Within r2SCAN+rVV10, Bi₂HfO₄Se in Pc is found to have a formation energy of -2.08 eV per atom.
the praseodymium iridium platinum boride PrIrPtB in P3₂12 was studied in DFT (PBE) (remark: 4f moments left out), where its net magnetic moment equals 0.00 μB per atom.
TaIr₂ intermetallic in P6₃/mmc was studied in DFT (r2SCAN), where its calculated band gap equals 0.00 eV.
the tantalum aluminum carbide Ta₄AlC₃ in P6₃/mmc was studied in DFT (PBEsol), where its net magnetic moment equals 0.00 μB per atom.
Within DFT (r2SCAN), Mn₃Co₅Al₂ intermetallic in I4/m is found to have a volume of 11.3 Å³ per atom.
Within r2SCAN+rVV10, Mo₃N₄S₇Cl₄ in P1 (spin-restricted) is found to have a formation energy of -0.62 eV per atom.
KSrTiNbO6 in P4mm was studied in DFT (r2SCAN), where its calculated least direct gap equals 2.28 eV.
When TiO2 (I41/amd) is measured, the smallest direct gap is 3.98 eV (anatase, experiment quoted from earlier work) and the density is 3.9 g/cm³ (anatase, specific gravity). Within r2SCANh, anatase titania in I4₁/amd is found to have a calculated least direct gap of 3.74 eV and a density of 3.91 g/cm³.
Li3Ba2TaN4 in C2/c was studied in DFT (r2SCAN), where its density equals 5.73 g/cm³, its energy above competing phases equals -24 meV/atom and its cohesive energy equals 4.62 eV/atom.
Within hybrid DFT (HSE06), Cs3PbBr5 in C2/c is found to have a calculated least direct gap of 4.29 eV.
Within r2SCANh, Ba2SrWO6 in I4/m is found to have a calculated band gap of 4.23 eV.
Within r2SCAN+U, the silver vanadium fluoride Ag₂V₂F₁₅ in P1̄ is found to have a volume of 17.2 Å³ per atom.
Within DFT (r2SCAN), the zirconium antimonide Zr₅Sb₃ in P6₃/mcm is found to have a volume of 22.6 Å³ per atom.
Within RPBE, the lithium dysprosium sulfide Li₃DyS₃ in P3̄1m (compare: mixture) (remark: 4f levels left out) is found to have a volume in RPBE of 19.96 Å³ per atom and a formation energy in RPBE of -1.558 eV per atom.
Sr₂OI₂ in Ibam was studied in r2SCAN+rVV10, where its share of O p in the valence edge equals 49 %.
Within DFT (r2SCAN), La2Al2I in P63/mmc is found to have a formation energy of -0.94 eV per atom.
Within r2SCAN+U, the thallium manganese oxide TlMn₃O₆ in C2/m is found to have a formation energy of -1.68 eV per atom.
Within r2SCAN with spin-orbit coupling, rhombohedral potassium iodate in R3m is found to have a Rashba coefficient of the conduction edge in r2SCAN of 0.96 eV Å and a valley splitting of the valence edge in r2SCAN of 0.000 meV.
Ti₂NbAl intermetallic in Fm3̄m was studied in DFT (PBE), where its volume equals 16.9 Å³ per atom.
the rubidium potassium aluminum oxide RbK₂AlO₃ in C2/m was studied in DFT (r2SCAN), where its formation energy equals -2.14 eV per atom.
Within hybrid DFT (HSE06), Mg3N2 in Pn-3m is found to have a net magnetic moment of 0.00 μB per atom.
Measurements on FeTiO3 (R-3) find a volume of 10.53 Å³/atom (diffraction). Within r2SCAN+U, FeTiO3 in Pnc2 is found to have a volume of 10.3 Å³ per atom.
Within DFT (PBE), the calcium osmium boride CaOs₄B₄ in P4₂/n is found to have a density of 12.21 g/cm³, a cohesive energy of 6.99 eV/atom and a states at Fermi level of 0.89 per eV per atom.
Within DFT (r2SCAN), NaMn₂SbTe in I4₁md is found to have a largest atomic moment of 4.17 μB, a magnetisation of 0.00 T and a lead of parallel spins over the best other order of -326.7 meV per magnetic atom.
KNaSO₄ in Cc was studied in hybrid DFT (HSE06), where its calculated least direct gap equals 6.95 eV.
Within hybrid DFT (HSE06), Cs₂V₂HF₅ in Amm2 is found to have a net magnetic moment of 0.00 μB per atom.
Within DFT (r2SCAN), the copper iron chloride CuFeCl₄ in I4̄ is found to have a largest atomic moment of 3.71 μB, a magnetisation of 0.00 T and a lead of parallel spins over the best other order of -1 meV per magnetic atom.
Within HSEsol, BaSbCl in Pnma is found to have a calculated least direct gap of 0.36 eV, a density of 5.35 g/cm³ and an energy above competing phases of -11 meV/atom.
Ba4BiO2Br in P4mm was studied in r2SCANh, where its calculated least direct gap equals 0.48 eV, its density equals 5.57 g/cm³ and its energy above competing phases equals 57 meV/atom.
Within DFT (r2SCAN), KGa₂ intermetallic in Imma is found to have a density of 4.06 g/cm³, an energy above competing phases of 99 meV/atom, a cohesive energy of 2.31 eV/atom and a states at Fermi level of 0.56 per eV per atom.
Within r2SCAN+rVV10, the sodium titanium sulfide Na₂TiS₃ in C2/m is found to have a density of 2.74 g/cm³, an energy above competing phases of -45 meV/atom and a cohesive energy of 4.25 eV/atom.
Within DFT (r2SCAN), CaGdMg6 in Fm-3m is found to have a formation energy of -0.06 eV per atom.